Calculated properties

crystal, space group, case, theory, remark, result, experiment
rock-salt SrS, Fm-3m, on the r2SCAN+rVV10 structure, "r2SCAN+rVV10 with independent particles and HSE06's gap, at long wavelengths", -, index of refraction 2.07; linear birefringence 0.000, "refractive index 2.107 (B1, at 589 nm)"
2H-tungsten(IV) selenide, P63/mmc, -, PBE+U, the highest polar mode's, zone-center TO phonon frequency 299 1/cm, -
Nowotny–Juza lithium zinc phosphide, -, -, r²SCAN, -, cell length a 5.708 Å, "a = 5.751 Å (powder, X-ray diffraction)"
α-MgH2, P42/mnm, on the r2SCAN structure, evGW0, -, calculated VBM–CBM gap 6.69 eV, -
calcite-type magnesium carbonate, -, -, AM05, -, volume 9.4 Å³/atom, volume 9.31 Å³/atom (diffraction)
MnPSe3 (manganese selenophosphate), R-3, -, vdW-DF-cx, in its own antiferromagnetic order, magnetization M 0.00 μB per atom, -
W18O49, P2/m, -, HSE, -, magnetization M 0.01 μB per atom, -
C15 GdFe2, Fd-3m, -, vdW-DF2, -, local spin moment on Gd 7.33 Bohr magnetons; local spin moment on Fe 2.18 Bohr magnetons, -
SmScO3 (samarium scandium oxide), Pnma, -, HSE, -, volume 12.6 Å³/atom, volume 12.70 Å³/atom (diffraction)
rutile stannic oxide, P42/mnm, -, r²SCAN, the highest polar mode's, zone-center TO phonon frequency 598 1/cm, -
NaInTe2, I4/mcm, -, revPBE, -, enthalpy of formation -0.59 eV per atom, -
PbCrO4 (lead(II) chromate), P21/c, -, revTPSS, -, elastic stiffness constant C33 55.8 GPa; elastic stiffness constant C44 24.3 GPa; elastic stiffness constant C66 16.9 GPa, -
Pd2Si, P-62m, -, PBE0, -, enthalpy of formation -0.86 eV per atom, formation enthalpy -240.2 kJ/mol
CsYCdSe3, Cmcm, -, r2SCAN+D4, -, calculated Eg (direct) 2.71 eV, "optical gap 2.54 eV (for light along the 11.1 Å axis, at an unstated temperature, by optical absorption, on a single crystal)"
V5Ge3, I4/mcm, -, BLYP, -, magnetization M 0.00 μB per atom, -
1T-tin(IV) selenide, P-3m1, -, HSE, -, cell length a 3.825 Å; lattice parameter c 6.935 Å, "a = 3.81, c = 6.14 Å (single crystal)"
chalcopyrite silver aluminum disulfide, I-42d, -, r²SCAN, -, calculated VBM–CBM gap 2.50 eV, "band gap 3.19 eV (the energy of the direct band-edge exciton, at 300 K, by thermoreflectance spectroscopy, on a single crystal)"
Bi2Hg3S2Cl8, C2/m, -, r2SCANh, -, calculated VBM–CBM gap 3.98 eV, "optical gap 3.26 eV (at an unstated temperature, by optical measurement)"
zinc-blende CdTe, F-43m, on the r2SCAN+rVV10 structure, r2SCANh, -, calculated VBM–CBM gap 1.71 eV, band gap 1.49 eV (300 K)
BaGa4Se7 (BGSe), Pc, -, revTPSS, -, volume 26.6 Å³/atom, "volume 26.01 Å³/atom (93 K, diffraction)"
cubic BaZrO3, Pm-3m, -, PBE+D3, -, cell length a 4.203 Å, a = 4.19 Å
pyrite iron disulphide, Pa-3, -, RPBE, -, longitudinal sound velocity 7.97 km s⁻¹; transverse sound velocity vt 5.09 km s⁻¹; Debye temperature (ΘD) 696 K, "longitudinal speed of sound 8.1 km/s (pyrite), transverse speed of sound 5.18 km/s (pyrite, isotropic polycrystalline average), Debye temperature 615 K (pyrite, from elastic constants, S2 counted as one unit)"
Tl4Nb2S11, P-1, -, r²SCAN, -, enthalpy of formation -0.67 eV per atom, -
rock-salt magnesium sulphide, Fm-3m, -, r2SCAN+rVV10, -, bulk modulus B0 82 GPa, "bulk modulus 78.9 GPa (powder, high-pressure equation of state)"